PET-OMat-S (machine-learned potential) predicts that the indium gallium aluminum phosphide InGaAlP3 (P3m1, No. 156) (using the InGaAlAs3 cell parameters) has a shear modulus (Hill average) of 36.27 GPa, a Young's modulus (Hill average) of 82.44 GPa, an elastic constant C11 of 88.47 GPa, an elastic constant C12 of 14.32 GPa, an elastic constant C13 of 8.90 GPa and an elastic constant C33 of 99.18 GPa. PET-MAD-S 1.6 (machine-learned potential) predicts that AlAs2In2P (Imm2, No. 44) has a shear modulus (Hill average) of 31.71 GPa and a Young's modulus (Hill average) of 81.52 GPa. PET-OMat-S (machine-learned potential) gives CsYAg8 intermetallic (C2/m, No. 12) a shear modulus (Hill average) of 9.84 GPa and a Young's modulus (Hill average) of 23.59 GPa. Experimentally, HfC (Fm-3m) has a shear modulus of 195 GPa (room-temperature experiment of Brown et al. 1966), a Young's modulus of 400 GPa (293 K), a C11 of 500 GPa (B1 NaCl, 298 K), a C12 of 114 GPa (B1 NaCl, 298 K) and a C44 of 180 GPa (B1 NaCl, 298 K). MACE-MPA-0 (machine-learned potential) predicts that rock-salt HfC (Fm-3m) has a shear modulus (Hill average) of 205.0 GPa, a Young's modulus (Hill average) of 496.9 GPa, an elastic constant C11 of 570.0 GPa, an elastic constant C12 of 146.5 GPa and an elastic constant C44 of 200.6 GPa. PET-OMat-S (machine-learned potential) gives the ruthenium hafnium titanium silicide Ru4HfTiSi4 (P4/mmm, No. 123) a shear modulus (Hill average) of 58.81 GPa, a Young's modulus (Hill average) of 159.7 GPa, an elastic constant C11 of 271.0 GPa, an elastic constant C12 of 140.1 GPa, an elastic constant C13 of 144.9 GPa and an elastic constant C33 of 287.8 GPa. LDA predicts that FeSi-type ruthenium monosilicide (P2_13, No. 198) has a shear modulus (Hill average) of 111.5 GPa, a Young's modulus (Hill average) of 289.2 GPa, an elastic constant C11 of 334.8 GPa, an elastic constant C12 of 188.9 GPa and an elastic constant C44 of 148.2 GPa. PET-OMAD-S (machine-learned potential) predicts that the platinum cobalt selenide PtCoSe2 (R-3m, No. 166) has a shear modulus (Hill average) of 21.80 GPa, a Young's modulus (Hill average) of 61.25 GPa, an elastic constant C11 of 96.41 GPa, an elastic constant C12 of 82.48 GPa, an elastic constant C13 of 100.3 GPa and an elastic constant C33 of 376.9 GPa. PET-OMat-S (machine-learned potential) predicts that ordered Ga0.5Al0.5Sb (P-4m2, No. 115) has a shear modulus (Hill average) of 29.55 GPa, a Young's modulus (Hill average) of 73.59 GPa, an elastic constant C11 of 92.33 GPa, an elastic constant C12 of 17.96 GPa, an elastic constant C13 of 34.25 GPa and an elastic constant C33 of 75.39 GPa. vdW-DF-cx gives PtS2 (P-3m1) a shear modulus (Hill average) of 43.27 GPa, a Young's modulus (Hill average) of 103.4 GPa, an elastic constant C11 of 219.2 GPa, an elastic constant C12 of 65.65 GPa, an elastic constant C13 of 37.12 GPa and an elastic constant C33 of 30.45 GPa. PET-OMat-S (machine-learned potential) gives MnFe3 intermetallic (C2/m, No. 12) (remark: doubtful) a shear modulus (Hill average) of 74.23 GPa, a Young's modulus (Hill average) of 110.0 GPa, a Poisson's ratio (Hill average) of -0.259, a longitudinal speed of sound in a polycrystal of 3.772 km/s, a transverse speed of sound in a polycrystal of 2.929 km/s and an elastic Debye temperature of 422.7 K. PBEsol gives zinc blende Si0.5Ge0.5 a shear modulus (Hill average) of 57.49 GPa, a Young's modulus (Hill average) of 139.5 GPa and an energy relative to the Cm structure of 4.41 meV/atom. PET-OMat-S (machine-learned potential) gives C3GeSi2 (I-4m2, No. 119) a shear modulus (Hill average) of 165.9 GPa, a Young's modulus (Hill average) of 386.4 GPa, an elastic constant C11 of 445.3 GPa, an elastic constant C12 of 19.05 GPa, an elastic constant C13 of 113.0 GPa and an elastic constant C33 of 346.4 GPa. PET-MAD-S 1.6 (machine-learned potential) predicts that BaSrGe6 (Fm-3m) has a shear modulus (Hill average) of 29.84 GPa, a Young's modulus (Hill average) of 74.72 GPa, an elastic constant C11 of 82.72 GPa, an elastic constant C12 of 33.99 GPa, an elastic constant C44 of 34.17 GPa and a Poisson's ratio (Hill average) of 0.252. Experiment gives ZnS (P63mc) a shear modulus of 33.3 GPa (single crystal) and a Young's modulus of 87.3 GPa (single crystal). MACE-MPA-0 (machine-learned potential) gives wurtzite zinc(II) sulfide (wurtzite starting geometry) a shear modulus (Hill average) of 30.84 GPa, a Young's modulus (Hill average) of 80.43 GPa and an energy relative to the R3m structure of 1.81 meV/atom. PET-OMat-S (machine-learned potential) predicts that the iridium cobalt silicide IrCoSi4 (R-3m, No. 166) has a shear modulus (Hill average) of 46.31 GPa, a Young's modulus (Hill average) of 127.2 GPa, an elastic constant C11 of 223.8 GPa, an elastic constant C12 of 110.5 GPa, an elastic constant C13 of 158.7 GPa and an elastic constant C33 of 214.5 GPa. MACE-MPA-0 (machine-learned potential) gives As2BSc (Cm, No. 8) a shear modulus (Hill average) of 35.41 GPa and a Young's modulus (Hill average) of 89.56 GPa.